Simulation summary

As measured, TeO2 (P41212) has a smallest direct gap of 3.79 eV (alpha-TeO2 (paratellurite), powder, diffuse reflectance spectroscopy). DD-RSH-CAM with spin-orbit coupling gives alpha-TeO2 in P41212 (on the r2SCAN structure) a calculated minimum direct band gap of 4.85 eV. DFT-HSE06 predicts that Li2O in Fm-3m has a calculated minimum direct band gap of 7.17 eV. In the lab, SmK3As2S8 (C2/c) shows a band gap of 2.2 eV (UV/vis/NIR spectroscopy). DD-RSH-CAM gives SmK₃As₂S₈ in C2/c (on the r2SCAN+rVV10 structure) (remark: 4f levels left out) a calculated minimum direct band gap of 3.97 eV. QSGW with the vertex predicts that orthorhombic BaBr2 in Pnma (on the r2SCAN+rVV10 structure) has a calculated minimum direct band gap of 7.25 eV. Experimentally, ThOSe (P4/nmm) has a band gap of 1.65 eV (single crystal, single-crystal optical absorption). mBJ gives thorium oxyselenide in P4/nmm (on the r2SCAN structure) a calculated minimum direct band gap of 1.44 eV. r2SCANh predicts that celestite (strontium sulfate) has a calculated minimum direct band gap of 8.05 eV. In experiments on LaCuOSe (P4/nmm), the band gap is 2.8 eV (ZrCuSiAs type). B3LYP predicts that LaCuOSe in P4/nmm (on the r2SCAN structure) has a calculated minimum direct band gap of 3.15 eV. In experiments on Sm2Ti2O5S2 (I4/mmm), the band gap is 2.13 eV. r2SCAN0 gives Sm2Ti2O5S2 in I4/mmm (on the r2SCAN structure) (remark: 4f levels left out) a calculated minimum direct band gap of 2.92 eV. When EuK2GeSe5 (P21/c) is measured, the band gap is 1.84 eV (monoclinic). DFT-HSE06 gives EuK₂GeSe₅ in P2₁/c (on the r2SCAN+rVV10 structure) a calculated minimum direct band gap of 1.66 eV. r2SCAN+D3 gives cubic rubidium manganese trifluoride a calculated minimum direct band gap of 3.83 eV. PBE0 predicts that MgIn2S4 in Imma has a calculated minimum direct band gap of 2.68 eV. In experiments on ZnGeN2 (Pna21), the band gap is 3.3 eV (orthorhombic, direct). DD-RSH-CAM with spin-orbit coupling predicts that orthorhombic ZnGeN2 in Pna21 (on the r2SCAN structure) has a calculated minimum direct band gap of 3.75 eV.